First-principles data

Task: estimate the BEEF-vdW result for LaCu2Pt3 (Cmmm, no. 65).
Answer: heat of formation -0.65 eV per atom

Task: estimate the rev-vdW-DF2 result for Rb2K2AuICl2 (P2/m, no. 10).
Answer: mixing energy relative to Rb4AuICl2 and K4AuICl2 in the P2/m structure 11.16 meV per atom

Q: What does PBEsol give for Pb2CdSnTe4 (P4mm, no. 99) ((110)-plane biaxial strain: -2.4%) (remark: without LO-TO splitting)?
A: The top zone-centre optical mode is 135 1/cm.

Q: What does HSEsol+SOC give for PbZn4Te2Se3 (Cm, no. 8) (lattice fixed to that of PbCd4Te2Se3)?
A: The calculated min. direct gap is 1.794 eV.

Task: estimate the MS-PBEl result for Ta2WCN2 (Pm, no. 6) (lattice fixed to that of Ta2NbCN2).
Answer: near-Fermi-level density of states (DOS, window half-width ≈ 0.2 eV) 0.150 states/eV per atom

Task: estimate the r2SCANh result for Ga3Al2N5 (I-4m2, no. 119) (under 2 GPa pressure).
Answer: calculated min. direct gap 3.752 eV
In the lab, Al0.4Ga0.6N (alloy, wurtzite, P63mc) shows a band gap of 4.22 eV (film, 295 K, optical transmission).

Task: estimate the PBEsol result for Ga3AlP2Sb2 (R3m, no. 160) (under uniaxial strain of +1.2% in the [11-20] direction).
Answer: volume per atom 24.5 Å3/atom

Q: What does r²SCAN give for ZrPd2Mg (Fm-3m)?
A: The lowest Γ-point phonon frequency excluding acoustic modes (imaginary reported as negative) is 88.83 1/cm.

Q: What does PBEsol give for Mg2Zn3SSe4 (R3m, no. 160) ((10-10)-plane biaxial strain: -1.6%) (remark: without LO-TO splitting)?
A: The top zone-centre optical mode is 341 1/cm.

Q: What does r²SCAN give for GaS (Pnnm) (-1% uniaxial strain along [100]) (remark: without LO-TO splitting)?
A: The top zone-centre optical mode is 400 1/cm.
In the lab, unstrained GaS (β, P63/mmc) shows a highest zone-centre phonon of 360.7 cm⁻¹ (298 K, A1g mode, Raman).

Task: estimate the HSE06 result for Al2In (C2/m, no. 12).
Answer: lowest Γ-point phonon frequency excluding acoustic modes (imaginary reported as negative) 62.20 1/cm

Q: What does r²SCAN give for RuRhGa2 (P4/mmm, no. 123)?
A: The near-Fermi-level density of states (DOS, window half-width ≈ 0.2 eV) is 0.298 states/eV per atom, the mean magnitude of the group velocity on the Fermi surface is 7.155 10⁵ m/s, the VRH shear modulus G is 102.9 GPa, the Young's modulus (Voigt–Reuss–Hill average) is 267.4 GPa, the single-crystal elastic constant C11 is 358.3 GPa and the single-crystal elastic constant C12 is 150.7 GPa.

Task: estimate the HISS+SOC result for MgAs2O6 (C2/m, no. 12).
Answer: calculated min. direct gap 6.246 eV

Task: estimate the r²SCAN result for CdHg3S3Se (R3m, no. 160).
Answer: cell length a 4.228 Å, unit-cell parameter c 41.43 Å, mass per unit volume 6.908 g/cm³ and ⟨d_NN⟩ 2.571 Å

Task: estimate the PBEsol result for stannite Ag2ZnSiSe4 (I-42m, no. 121).
Answer: highest zone-center phonon frequency of the computed cell 400.7 1/cm

Q: What does TASK give for Ga5P2Sb3 (I-4m2, no. 119)?
A: The effective mass of electrons is 0.09 m_0.

Q: What does PBEsol+D3 give for Cs2SrCdCl6 (Fm-3m, no. 225) ((110)-plane biaxial strain: -1.6%)?
A: The elastic strain energy is 2.814 meV per atom and the average in-plane stress (tensile positive) is -0.930 GPa.

Task: estimate the r²SCAN result for Rb2HgGeSe4 (I-42m, no. 121).
Answer: lowest Γ-point phonon frequency excluding acoustic modes (imaginary reported as negative) 34.42 1/cm, ε_∞ (isotropic average) 5.254, n_avg (long-wavelength limit, mean over directions) 2.292 and Δn (n_e − n_o) 0.447

Task: estimate the CAM-B3LYP result for CsSnGaF6 (P1, no. 1).
Answer: VRH shear modulus G 10.12 GPa, Young's modulus (Voigt–Reuss–Hill average) 25.67 GPa, Poisson's ratio (Voigt–Reuss–Hill average) 0.268, longitudinal acoustic velocity (polycrystalline average) 2.748 km s⁻¹, speed of sound (shear waves, polycrystal) 1.546 km s⁻¹ and elastic-constant Debye temperature T_D 192.0 K

Q: What does PET-OMat-S+D3(BJ) (machine-learned potential) give for RbBiSTe (R3m, no. 160)?
A: The VRH shear modulus G is 18.51 GPa, the Young's modulus (Voigt–Reuss–Hill average) is 46.79 GPa, the single-crystal elastic constant C11 is 59.69 GPa, the single-crystal elastic constant C12 is 17.09 GPa, the single-crystal elastic constant C13 is 22.41 GPa and the single-crystal elastic constant C33 is 53.68 GPa.

Task: estimate the PBEsol result for Pb4Cd2S3Se3 (C2/m, no. 12).
Answer: lowest Γ-point phonon frequency excluding acoustic modes (imaginary reported as negative) -34.68 1/cm

Task: estimate the GW (G₀W₀@r2SCAN) result for diyttrium triselenide (Y2Se3) (C2/c, no. 15) (lattice fixed to that of Sc2Se3).
Answer: calculated electronic band gap 1.48 eV

Task: estimate the MACE-MPA-0 (machine-learned potential) result for Pt10PbGe (P-1, no. 2).
Answer: lowest Γ-point phonon frequency excluding acoustic modes (imaginary reported as negative) 37.54 1/cm

Task: estimate the MS0 result for In3AlAs4 (Pmm2).
Answer: calculated electronic band gap 0.47 eV